Lattice constant a, by material and method

NaZnP (P4/nmm). Measurements give 4.066 Å. Calculations give 4.028 Å with DFT-r2SCAN and 4.006 Å with DFT-PBEsol.

Heusler LiPd2Si. Measurements give 5.906 Å (Heusler L21, 300 K, powder XRD). Calculations give 5.876 Å with DFT-PBEsol and 5.904 Å with DFT-r2SCAN.

Sc6RuTe2 (P-62m). In the lab it is 7.689 Å (polycrystal, 1.5 K, neutron diffraction). Calculations give 7.743 Å with DFT-r2SCAN.

TiPt8 (I4/mmm). Measurements give 8.312 Å (diffraction). Calculations give 8.296 Å with DFT-PBEsol, 8.409 Å with DFT-PBE and 8.351 Å with DFT-r2SCAN.

Li4SrN2 (I41/amd). Experiment gives 3.822 Å. Calculations give 3.783 Å with DFT-PBEsol.

TlCl (Pm-3m). In the lab it is 3.84 Å (CsCl type, 298 K). Calculations give 3.814 Å with optB86b-vdW, 3.875 Å with PBE0, 3.838 Å with DFT-r2SCAN, 3.694 Å with DFT (LDA), 3.767 Å with DFT-PBEsol, 3.882 Å with DFT-HSE06, 3.981 Å with vdW-DF2 and 3.897 Å with DFT-PBE.

TbCo12B6 (R-3m). In the lab it is 9.454 Å (SrNi12B6 type, 298 K). Calculations give 9.383 Å with DFT-PBE.

NdHg (Pm-3m). Experiment gives 3.78 Å (CsCl type, 298 K) and 3.772 Å (B2). Calculations give 3.777 Å with DFT-PBEsol.